Calculated properties

Task: estimate the DFT (PBE) result for a 2D form of Zn2NBr (-1% biaxial strain in its plane) (remark: doubtful).
Answer: E_vac − E_CBM 3.55 eV

Q: What does DFT (PBEsol) give for Mg2AsCl in R3m (on the lattice of Mg2PCl)?
A: The wavenumber of the lowest-lying optical phonon at the Brillouin zone centre (negative if imaginary) is 49.40 cm⁻¹.

Q: What does DFT (PBEsol) give for NaOs2O6 (sodium osmium oxide) in Fd-3m, cubic?
A: The mass density is 6.544 g/cm^3, the avg. NN distance rNN is 2.030 Å, the cell parameter a is 10.05 Å and the Na-site bond length averaged over the 6 nearest neighbours is 3.105 Å.

Q: What does HSE06@PBE give for WO3 (tungsten oxide) in P4/nmm, tetragonal (at 8 GPa)?
A: The calculated VBM–CBM gap is 2.23 eV.
In experiments on WO3 (phase not stated) at ambient pressure, the band gap is 2.8 eV (orthorhombic).

Q: What does DFT (PBE) give for GaAlO3 (gallium aluminum oxide) in R3, rhombohedral?
A: The cell volume per atom is 9.4 Å³/atom.

Q: What does r2SCAN meta-GGA give for Tl2Ti2V2O11 (thallium titanium vanadium oxide) in C2/m, monoclinic?
A: The maximum local spin moment is 0.850 Bohr magnetons.

Q: What does rSCAN give for ordered Cs0.5Rb0.5I in P4/mmm, tetragonal?
A: The electron effective mass m* is 0.33 m0.

Task: estimate the DFT (PBE) result for Cr3Mn3Zn2C2 (chromium manganese zinc carbide) in P4mm, tetragonal.
Answer: total magnetic moment per atom 1.07 Bohr magnetons per atom

Task: estimate the r2SCAN meta-GGA result for Ta3W2C5 (tantalum tungsten carbide) in I4/mmm, tetragonal (at 6 GPa).
Answer: N(E) within ~0.2 eV of EF 0.314 states/eV per atom

Task: estimate the r2SCAN meta-GGA result for a 2D form of ordered GaTe0.5Se0.5 (remark: doubtful).
Answer: VBM depth below vacuum 5.80 eV

Task: estimate the DFT (PBE) result for a 2D form of ordered In0.5Ga0.5S (on the lattice of InGaSe2).
Answer: E_vac − E_CBM 5.09 eV

Task: estimate the DFT (PBEsol) result for TiCo6Ge3Si3 in P-6m2, hexagonal.
Answer: formation energy -0.54 eV atom⁻¹

Task: estimate the r2SCAN+D3(BJ) result for a 2D form of In3Se2S.
Answer: electron effective mass m* 0.22 m0

Q: What does r2SCAN meta-GGA give for NbW2Ge3Si3 in I4mm, tetragonal (+2% biaxial strain in the (100) plane) (remark: doubtful)?
A: The strain energy is 12.10 meV per atom.

Q: What does DFT (PBE) give for BaSrTiRuO6 in P4mm, tetragonal (-2.25% biaxial strain in the (110) plane)?
A: The cell parameter a is 3.959 Å, the unit-cell parameter c is 7.863 Å, the mass density is 6.335 g/cm^3, the avg. NN distance rNN is 2.112 Å, the shortest O–X distance (X in the first shell) is 1.889 Å and the longest O bond length in the first coordination shell is 2.021 Å.

Task: estimate the DFT-LDA result for ordered Zr0.5Ti0.5N in P4/mmm, tetragonal.
Answer: formation energy -2.33 eV atom⁻¹

Q: What does HSE06 hybrid DFT give for α-GeTe in R3m?
A: The calculated VBM–CBM gap is 0.63 eV.
In experiments on it, the optical gap is 0.5 eV.

Task: estimate the r2SCAN meta-GGA result for LaAgSb2 in P4/nmm (remark: doubtful).
Answer: N(E) within ~0.2 eV of EF 0.200 states/eV per atom

Task: estimate the r2SCAN meta-GGA result for BiTiO3 (bismuth titanium oxide) in R3m, rhombohedral.
Answer: N(E) within ~0.2 eV of EF 0.650 states/eV per atom

Q: What does rigid-ion Morse (force field) give for ordered Mg0.5Zn0.5Al2O4 in F-43m, cubic (+1.5% biaxial strain in the (001) plane)?
A: The cell volume per atom is 9.4 Å³/atom.

Q: What does DFT-LDA give for Pt2CuAl intermetallic in P4/mmm, tetragonal (+3% uniaxial strain along [110])?
A: The cell volume per atom is 13.4 Å³/atom.

Task: estimate the WC result for TiFeCoCu in P4mm.
Answer: total magnetic moment per atom 0.68 Bohr magnetons per atom

Q: What does DFT (PBE) give for B2NP in R3m (+2% biaxial strain in the (0001) plane)?
A: The calculated minimum direct band gap is 1.232 eV.

Q: What does DFT (PBE) give for Ca2PtZn in Amm2 (+1.6% uniaxial strain along [010])?
A: The longest Zn bond length in the first coordination shell is 2.565 Å and the average Poisson strain is -0.453 %.

Task: estimate the MACE-MPA-0 (machine-learned potential) result for WNbCo4 intermetallic in F-43m, cubic.
Answer: Hill shear modulus 85.69 GPa, aggregate Young's modulus Y (VRH) 229.6 GPa, elastic stiffness coefficient c11 345.2 GPa, elastic stiffness coefficient c12 185.6 GPa, elastic stiffness coefficient c44 89.87 GPa and ν (Hill average) 0.340

Task: estimate the DFT (PBE) result for TaMnP (tantalum manganese phosphide) in P4/nmm, tetragonal.
Answer: cell volume per atom 13.4 Å³/atom

Q: What does r2SCAN meta-GGA give for Tl2In2Cr2O7 in P-3m1?
A: The total magnetic moment per atom is 0.16 Bohr magnetons per atom.

Q: What does GFN1-xTB (tight binding) give for Sn in P6_3/mmc, hexagonal?
A: The cell volume per atom is 34.5 Å³/atom.
When Sn (I41/amd) is measured, the volume is 27.05 Å³/atom (diffraction).

Q: What does DFT-LDA give for LaScO3 in R-3c?
A: The cell parameter a is 5.698 Å, the unit-cell parameter c is 13.59 Å, the mass density is 6.046 g/cm^3, the avg. NN distance rNN is 2.117 Å, the shortest La–X distance (X in the first shell) is 2.333 Å and the longest La bond length in the first coordination shell is 2.333 Å.
As measured, LaScO3 (perovskite, Pnma) has a density of 5.786 g/cm³ (from unit-cell volume).

Q: What does DFT (PBEsol) give for Na5LiS6 (sodium lithium sulfide) in Amm2, orthorhombic (+1.6% biaxial strain in the (010) plane)?
A: The cell parameter a is 5.280 Å, the cell length b is 12.82 Å, the unit-cell parameter c is 7.624 Å, the mass density is 2.023 g/cm^3, the avg. NN distance rNN is 2.492 Å and the shortest S–X distance (X in the first shell) is 2.127 Å.

Q: What does DFT (PBEsol) give for TiPdPt2Si3Ge in Pm?
A: The calculated VBM–CBM gap is 0.00 eV.

Task: estimate the RPBE result for 4H-SiC in P6_3mc, hexagonal.
Answer: calculated minimum direct band gap 3.394 eV
As measured, SiC (3C, F-43m) has a smallest direct gap of 6.0 eV (298 K).